[r2SCAN] Al2Se4Sr (space group Cccm): volume per atom = 27.1 Å³ per atom
[HSE06+D3] LiSrBi (space group Pnma): volume per atom = 26.6 Å³ per atom
[r2SCAN] ErO6RhSr3 (space group R-3c): volume per atom = 14.1 Å³ per atom
[r2SCAN] InGaS3 (space group P-1): volume per atom = 23.9 Å³ per atom
[PBE] Ag2InLa (space group Fm-3m): volume per atom = 23.8 Å³ per atom; vs experiment: volume 22.90 Å³/atom (diffraction)
[r²SCAN+rVV10] F4H2Mg (space group P21/c): volume per atom = 9.1 Å³ per atom
[r2SCAN] AlPdSm (space group P-62m): volume per atom = 20.5 Å³ per atom
[r2SCAN] B2MgO8Si2 (space group Pnma): volume per atom = 9.8 Å³ per atom
[r2SCAN] BaGe2Ni (space group Cmcm): volume per atom = 21.8 Å³ per atom
[r2SCAN] Br3Ca3P (space group Pm-3m): volume per atom = 28.8 Å³ per atom
[r2SCAN] alpha-GaHO2: volume per atom = 8.2 Å³ per atom; vs experiment: volume 8.19 Å³/atom (diffraction)
[r²SCAN+rVV10] BaCa2Te3 (space group I4/mmm): volume per atom = 36.1 Å³ per atom
[LDA] Mg2O6SbSc (space group R3): volume per atom = 10.7 Å³ per atom
[r2SCAN] Cu7Ga4Zr4 (space group P-43m): volume per atom = 15.3 Å³ per atom
[r²SCAN+rVV10] CClLa (space group C2/m): volume per atom = 23.1 Å³ per atom
[r2SCAN] As4La3Rh4 (space group Pmmm): volume per atom = 20.3 Å³ per atom